Y3WB7 (Cmcm): theory against experiment

### Volume
| source | value | notes |
|---|---|---|
| r²SCAN | 11.96 Å³/atom | calculated |
| expt. | 11.91 Å³/atom | diffraction |